Computed values

formula	space group	system	lab value	method	remark	result
tetragonal bismuth monotelluride (BiTe)	P4/mmm	-	-	optB86b-vdW	-	mean density of states in a window of roughly ±0.4 eV centred on E_F 0.508 states/eV per atom
trigonal Hf₂TaS₅Te	P3m1	-0.8% isotropic strain within the (0001) plane	-	r2SCAN+D3(BJ)	-	a-axis lattice constant 3.550 Å; lattice parameter c 18.29 Å; density 6.871 g cm⁻³; average nearest-neighbor distance 2.545 Å; shortest bond length from S to its first coordination sphere 2.486 Å; longest center-to-vertex distance in the S coordination polyhedron 2.525 Å
trigonal RuCoAg₂Al₆	P3m1	-3.6% isotropic strain within the (101̄0) plane	-	DFT-HSE06	-	mean atomic volume 15.1 Å³/atom
trigonal Hf₂Ni₄ZnGa	P312	-	-	PET-OMat-S (machine-learned potential)	-	arithmetic mean of the Voigt and Reuss shear moduli 60.67 GPa; VRH Young's modulus 161.4 GPa; max. Γ phonon freq. (computed cell) 260.2 cm^-1; relative energy E_rel (reference: P3̄m1 ordering) 1.884 meV atom⁻¹; Poisson's ratio from the Hill-averaged bulk and shear moduli 0.330; polycrystalline longitudinal elastic wave velocity v_l 4.772 km/s
Ti3Rh6Fe2Ir	C2/m	-	-	DFT-HSE06	doubtful: the cell isn't fully relaxed	mean density of states in a window of roughly ±0.4 eV centred on E_F 0.353 states/eV per atom; spin polarisation of the electronic states near the Fermi level -9.83 %; maximum atom-resolved spin moment 3.682 μB
monoclinic ordered Na₂CuI₂.₅Cl₀.₅	C2/m	-	-	HSE12	-	calculated E_g 3.44 eV
tetragonal Ti₂MnPt₂CuMg₂	P4̄m2	-	-	DFT-PBEsol	-	density 9.413 g cm⁻³; average nearest-neighbor distance 2.619 Å; a-axis lattice constant 4.307 Å; lattice parameter c 6.211 Å; average distance from the Mg site to its 8 nearest neighbors 2.655 Å
trigonal ordered In₀.₅Al₀.₅As	P3m1	-	-	DD-RSH-CAM	-	calculated E_g 1.27 eV
FeCoIn	I4mm	-	-	RPA@PBEsol	doubtful: it includes the strain energy of another functional's geometry	formation energy per atom 0.06 eV/atom
orthorhombic CdBe₄S₃Te₂	Imm2	+3.38% [001]/[100] shear strain	-	LAK	-	electron effective mass m* 0.63 m₀
triclinic ordered Zr₀.₅Ti₁.₅B	P1̄	+1.5% isotropic strain within the (100) plane	-	DFT-HSE06	-	calculated E_g 0.00 eV
Heusler MnCo2Si	Fm-3m	+2% biaxial strain in the (111) plane	unstrained MnCo2Si (Fm-3m): volume = 11.09 Å³/atom (diffraction)	DFT-PBEsol	-	mean atomic volume 11.1 Å³/atom
rhombohedral ScZn₂SbO₆	R3	-	-	DFT-r2SCAN	-	electron effective mass m* 0.34 m₀
trigonal ordered Cd₀.₇₅Hg₀.₂₅Se₀.₆₂₅Te₀.₃₇₅	P3m1	-	-	DFT-HSE06	doubtful: it includes the strain energy of another functional's geometry	formation energy per atom -0.57 eV/atom
tetragonal xenon(IV) fluoride (XeF₄)	I4/m	at 2 gigapascals	-	DFT (LDA)	-	calculated smallest direct gap 3.335 eV
wurtz-stannite CZGeSe	-	-	-	DFT-PBEsol	-	formation energy per atom -0.33 eV/atom